Simulation summary

| compound | symmetry | case | method | remark | result | experiment |
|---|---|---|---|---|---|---|
| ZnB12O14(OH)10 | P21/c, #14 | - | RPBE | - | cell parameter a 11.999 Å; b-axis length 8.818 Å; c-axis lattice parameter 8.934 Å; angle between the a and c axes 101.83 deg | - |
| Li2Pd3B | P4332, #212 | - | r2SCANh | - | cell parameter a 6.759 Å | a = 6.753 Å (diffraction) |
| α-GeSe | Pnma | - | DFT-HSE06 | - | cell parameter a 11.089 Å; b-axis length 3.807 Å; c-axis lattice parameter 4.573 Å | a = 10.84 Å (orthorhombic layered alpha phase, powder, Pnma setting, X-ray diffraction reference card, on the paper's own axes) |
| rock-salt europium(II) sulfide | Fm-3m, #225 | - | DFT-PBEsol | - | cell parameter a 5.717 Å | a = 5.968 Å (rocksalt, 298.15 K) |
| willemite-type zinc germanate | - | - | r2SCAN+D4 | - | cell parameter a 14.206 Å; c-axis lattice parameter 9.497 Å | a = 14.233, c = 9.526 Å (undoped, XRD Rietveld refinement) |
| monoclinic neodymium phosphate | - | - | revPBE+D3 | - | cell parameter a 6.430 Å; b-axis length 6.995 Å; c-axis lattice parameter 8.175 Å; angle between the a and c axes 126.25 deg | b = 6.956 Å (powder X-ray diffraction, on the paper's own axes) |
| Sr3Cu2Sc2O5S2 | I4/mmm, #139 | - | vdW-DF3-opt2 | - | cell parameter a 4.066 Å; c-axis lattice parameter 25.713 Å | a = 4.07, c = 26.02 Å (powder X-ray diffraction) |
| perovskite potassium nickel trifluoride | Pm-3m, #221 | - | MS2 | - | cell parameter a 4.007 Å | a = 4.01 Å |
| antifluorite lithium telluride | - | - | vdW-DF-cx | - | cell parameter a 6.508 Å | a = 6.5 Å (fluorite, X-ray diffraction) |
| Ni2HfGa | Fm-3m | - | HSE06+D3 | - | cell parameter a 5.955 Å | a = 6.045 Å (diffraction) |
| K4Ge(P2S6)2 | C2/c, #15 | - | AM05 | - | cell parameter a 12.712 Å; b-axis length 8.150 Å; c-axis lattice parameter 23.620 Å; angle between the a and c axes 101.85 deg | - |
| zirconium silicon sulfide (ZrSiS) | P4/nmm, #129 | - | vdW-DF3-opt2 | - | cell parameter a 3.546 Å; c-axis lattice parameter 8.062 Å | a = 3.55, c = 8.07 Å (diffraction) |
| dinickel boride (Ni2B) | I4/mcm, #140 | - | DFT-r2SCAN | - | cell parameter a 4.932 Å | a = 4.993, c = 4.249 Å (CuAl2 type) |
| tellurium tetrachloride (TeCl4) | C2/c, #15 | - | DFT-PBE | it relaxed far from the starting structure | cell parameter a 18.626 Å; b-axis length 10.729 Å; c-axis lattice parameter 17.374 Å; angle between the a and c axes 112.84 deg | - |
| yttrium nickel borocarbide (YNi2B2C) | I4/mmm, #139 | - | r2SCAN+D4 | - | cell parameter a 3.508 Å; c-axis lattice parameter 10.374 Å | a = 3.52 Å (approximate) |
| Nb5Ga3 | I4/mcm, #140 | - | r2SCAN0 | - | cell parameter a 10.291 Å; c-axis lattice parameter 5.021 Å | a = 10.306, c = 5.07 Å (W5Si3 type) |
| lanthanum tetraboride (LaB4) | P4/mbm, #127 | - | r2SCAN+D3 | - | cell parameter a 7.294 Å; c-axis lattice parameter 4.173 Å | a = 7.325, c = 4.181 Å (UB4 type, single crystal, 293 K, X-ray diffraction) |
| L12 PdCu3 | Pm-3m, #221 | - | HSE06+D3 | - | cell parameter a 3.633 Å | a = 3.722 Å (L1_2) |
| rock-salt samarium monosulfide | - | explicit 4f valence electrons | r2SCAN0 | - | cell parameter a 5.998 Å | a = 5.97 Å (rocksalt, semiconducting phase) |
| 1T-ZrSe2 | P-3m1 | - | optB88-vdW | - | cell parameter a 3.793 Å; c-axis lattice parameter 6.204 Å | a = 3.79, c = 6.18 Å (CdI2 type) |
| orthorhombic silicon phosphide | Cmc21, #36 | - | DFT-r2SCAN | - | cell parameter a 3.522 Å; b-axis length 20.532 Å; c-axis lattice parameter 14.484 Å | a = 3.526, b = 20.563, c = 13.666 Å (293 K, diffraction, on the paper's own axes) |
| cobalt niobate (CoNb2O6) | Pbcn, #60 | - | revPBE | - | cell parameter a 14.319 Å; b-axis length 5.837 Å; c-axis lattice parameter 5.090 Å | a = 14.148, b = 5.712, c = 5.045 Å (diffraction, on the paper's own axes) |
| MnIrSn | F-43m, #216 | - | DFT-PBEsol | - | cell parameter a 6.058 Å | a = 6.182 Å (diffraction) |
| fluorite-type strontium chloride | - | - | HSE06+D3 | - | cell parameter a 6.902 Å | a = 6.977 Å (fluorite type) |
| Sc5Pb3 | P63/mcm, #193 | - | r2SCAN+D3 | - | cell parameter a 8.462 Å; c-axis lattice parameter 6.136 Å | a = 8.467, c = 6.158 Å (diffraction) |
| VCl3 | R-3 | - | r2SCAN0 | - | cell parameter a 6.106 Å; c-axis lattice parameter 18.336 Å | a = 6.045, c = 17.45 Å (hexagonal, 298 K) |
| mullite-type Bi2Ga4O9 | - | - | vdW-DF-cx | - | cell parameter a 7.912 Å; b-axis length 8.354 Å; c-axis lattice parameter 5.935 Å | a = 7.93, b = 8.31, c = 5.92 Å (diffraction, on the paper's own axes) |
| perovskite potassium zinc fluoride | - | - | SCAN | - | cell parameter a 4.030 Å | a = 4.056 Å |
| alpha-tin | Fd-3m, #227 | - | HSE06+D3 | - | cell parameter a 6.461 Å | a = 6.47 Å (α, gray, diamond cubic, 291 K) |
| niobium nitride (NbN) | Fm-3m, #225 | - | r2SCAN+rVV10 | - | cell parameter a 4.403 Å | a = 4.379 Å (diffraction) |
| defect chalcopyrite HgIn2Te4 | - | - | HSE06+D3 | - | cell parameter a 6.171 Å; c-axis lattice parameter 12.258 Å | a = 6.206 Å (tetragonal, chalcopyrite type) |
| titanium silicon carbide MAX phase | - | - | vdW-DF3-opt2 | - | cell parameter a 3.059 Å; c-axis lattice parameter 17.624 Å | a = 3.068 Å |